{"formula": "MnRhO4", "sg": "P2_1", "xc": "BEEF-vdW", "magnetization M [μB/atom]": 0.34}
{"formula": "Ni5LiP", "sg": "P4/mmm", "case": "+1.5% uniaxial strain parallel to [110]", "xc": "GGA-PBEsol", "magnetization M [μB/atom]": 0.07}
{"formula": "Zr2MnNi2", "sg": "Immm", "xc": "GGA-PBEsol", "magnetization M [μB/atom]": 0.46}
{"formula": "SrCoGaO6", "sg": "P312", "xc": "GGA-PBEsol", "remark": "doubtful: the run may have ended in a false, metastable or unconverged electronic or spin state", "magnetization M [μB/atom]": 0.04}
{"formula": "Mn3Si2Te6", "sg": "P-31c", "xc": "r²SCAN", "remark": "not the ground state", "magnetization M [μB/atom]": 1.36}
{"formula": "CuAu-type NiPt", "xc": "r²SCAN", "magnetization M [μB/atom]": 0.64, "expt.": "Ni0.5Pt0.5 (alloy, Fm-3m): saturation moment per atom = 0.22 μB (average moment per atom)"}
{"formula": "Cd2In3MnS8", "sg": "R-3m", "case": "at the lattice parameters of Mg2In3MnS8", "xc": "r²SCAN", "magnetization M [μB/atom]": 0.29}
{"formula": "Ba2WCuO6", "sg": "I4/mmm", "case": "-1% biaxial strain parallel to (001)", "xc": "HSE", "magnetization M [μB/atom]": 0.10}
{"formula": "BaYFe2O5", "sg": "P4/mmm", "xc": "GGA-PBEsol", "magnetization M [μB/atom]": 0.77}
{"formula": "CsUCuSe3", "sg": "Cmcm", "case": "+1% biaxial strain parallel to (100)", "xc": "GGA-PBEsol", "magnetization M [μB/atom]": 0.33}
{"formula": "HoCo3B2", "sg": "P6/mmm", "xc": "LDA+U", "magnetization M [μB/atom]": 0.67, "expt.": "saturation moment per atom = 1.627 μB (magnetization at 4.2 K up to 7 T)"}
{"formula": "AcRuCoO6", "sg": "P312", "case": "-3% biaxial strain in the (10-10) plane", "xc": "GGA-PBEsol", "magnetization M [μB/atom]": 0.20}